Computed values

| Crystal | Symmetry | System | Theory | Volume [Å³/atom] | measured |
|---|---|---|---|---|---|
| Sc2CAs | P63/mmc | - | DFT (PBEsol) | 16 | - |
| TiCaO3 | R-3 | - | DFT (LDA) | 12 | TiCaO3 (Pnma): volume = 11.18 Å³/atom (diffraction) |
| AuFe4Nb | F-43m | - | HISS | 14 | - |
| GaIn2BP4 | Pmm2 | - | DFT (r2SCAN) | 20 | - |
| Au2SiS3 | Cmc21 | - | DFT (PBEsol) | 23 | - |
| hcp Ag | - | - | rMS-RPBEl | 17 | volume = 17.81 Å³/atom (diffraction) |
| Na2ZnGeSe4 | Pc | - | PET-MAD-S 1.6 (machine-learned potential) | 26 | - |
| CdZnSrF6 | P312 | - | mBEEF | 16 | - |
| Cu2MgBa | R-3m | - | DFT (r2SCAN) | 25 | - |
| MgCd3SeTe3 | Amm2 | - | MN15 | 33 | - |
| Cd3Hg2S3Se2 | R3m | - | DFT (r2SCAN) | 27 | - |
| NaNCO | R3m | - | r2SCAN+rVV10 | 13 | volume = 13.93 Å³/atom (diffraction) |
| ScY3O | Pm-3m | - | hybrid DFT (HSE06) | 23 | - |
| Zn2SeS | P-4m2 | 2/2 superlattice | DFT (PBEsol) | 21 | - |
| Al4S4TeSe | Imm2 | - | DFT (r2SCAN) | 25 | - |
| Zn4Ag3 | I4/mmm | - | PET-OMat-S (machine-learned potential) | 16 | - |